Computed values

DFT (PBEsol) run on NiAuCu₂In₂ [P3m1] finished: V/N = 15.0 Å³ per atom
EAM (force field) run on Ni₃Fe [I4/mmm] finished: V/N = 11.1 Å³ per atom [measured: Ni3Fe (Pm-3m): volume 11.14 Å³/atom (diffraction)]
GFN1-xTB (tight binding) run on SnGeSi10 [Pm] finished: V/N = 22.8 Å³ per atom
DFT (PBE) run on TaP [P6̄m2] finished: V/N = 15.9 Å³ per atom
SevenNet-0 (machine-learned potential) run on rutile IrO₂ finished: V/N = 11.0 Å³ per atom [measured: volume 10.68 Å³/atom (diffraction)]
DFT-LDA run on GeSn₂SiO₈ [Pmmm] finished: V/N = 10.0 Å³ per atom
PET-OMat-S (machine-learned potential) run on NiCoB₂ [P2₁/m] finished: V/N = 7.9 Å³ per atom
PBE+D3(BJ) run on ZnGeO₃ [C2/m] finished: V/N = 10.8 Å³ per atom
PET-OMAD-S+D3(BJ) (machine-learned potential) run on Hf₂Sn₂Se₃S₅ [Cm] finished: V/N = 22.0 Å³ per atom
DFT (PBE) run on Ba₂BiPbO₆ [C2/m] finished: V/N = 16.7 Å³ per atom
GFN1-xTB (tight binding) run on Si₄SnGe₃ [Fmm2] finished: V/N = 23.8 Å³ per atom
PET-MAD-S 1.6 (machine-learned potential) run on In2Ga2AlSb5 [R3m] finished: V/N = 31.5 Å³ per atom
SevenNet-0 (machine-learned potential) run on CsRbCu₂O₄ [Amm2] finished: V/N = 21.7 Å³ per atom
GFN1-xTB (tight binding) run on Si₈Ge₇C [F4̄3m] finished: V/N = 21.3 Å³ per atom
rev-vdW-DF2 run on WHfSe₄ [Cm] finished: V/N = 22.2 Å³ per atom
r²SCAN+D3(BJ) run on YIn₃O₆ [Pc] finished: V/N = 12.6 Å³ per atom
SevenNet-0 (machine-learned potential) run on HfTaRe [Imma] finished: V/N = 18.7 Å³ per atom
r2SCAN meta-GGA run on RuCuAl₄ [I422] finished: V/N = 15.1 Å³ per atom
SevenNet-l3i5 (machine-learned potential) run on orthorhombic SrHfO₃ [Pnma] finished: V/N = 13.9 Å³ per atom
DFT (PBE) run on Mg [Cmcm] finished: V/N = 22.9 Å³ per atom [measured: Mg (P63/mmc): volume 23.24 Å³/atom (diffraction)]
WC run on ScInGa₂O₆ [R3] finished: V/N = 11.0 Å³ per atom
DFT (PBE) run on Re₃MoSb₂S₄ [Pm] finished: V/N = 18.8 Å³ per atom
PET-MAD-S 1.6+D3(BJ) (machine-learned potential) run on CaCdF₄ [Pmmn] finished: V/N = 13.1 Å³ per atom
PBE+D3(BJ) run on WMoS₄ [C2/m] finished: V/N = 17.3 Å³ per atom
DFT (PBE) run on Ta₈Si₇C [Fm3̄m] finished: V/N = 16.5 Å³ per atom
PET-OMat-S (machine-learned potential) run on Pt5NiSi3 [Amm2] finished: V/N = 14.4 Å³ per atom
DFT (PBEsol) run on Cu₂InAlO₄ [C2/m] finished: V/N = 11.8 Å³ per atom
MACE-MPA-0 (machine-learned potential) run on trigonal PtBi₂ [P31m] finished: V/N = 27.2 Å³ per atom [measured: PtBi2 (Pa-3): volume 25.08 Å³/atom (diffraction)]
r2SCAN meta-GGA run on MgZn₄S₅ [Imm2] finished: V/N = 20.2 Å³ per atom
DFT (PBE) run on SnSi [F-43m] finished: V/N = 27.9 Å³ per atom
PET-OMAD-S (machine-learned potential) run on D0a MoNi₃ finished: V/N = 11.4 Å³ per atom [measured: volume 11.90 Å³/atom (diffraction)]
SevenNet-0 (machine-learned potential) run on Ga2AlAs3 [Imm2] finished: V/N = 23.7 Å³ per atom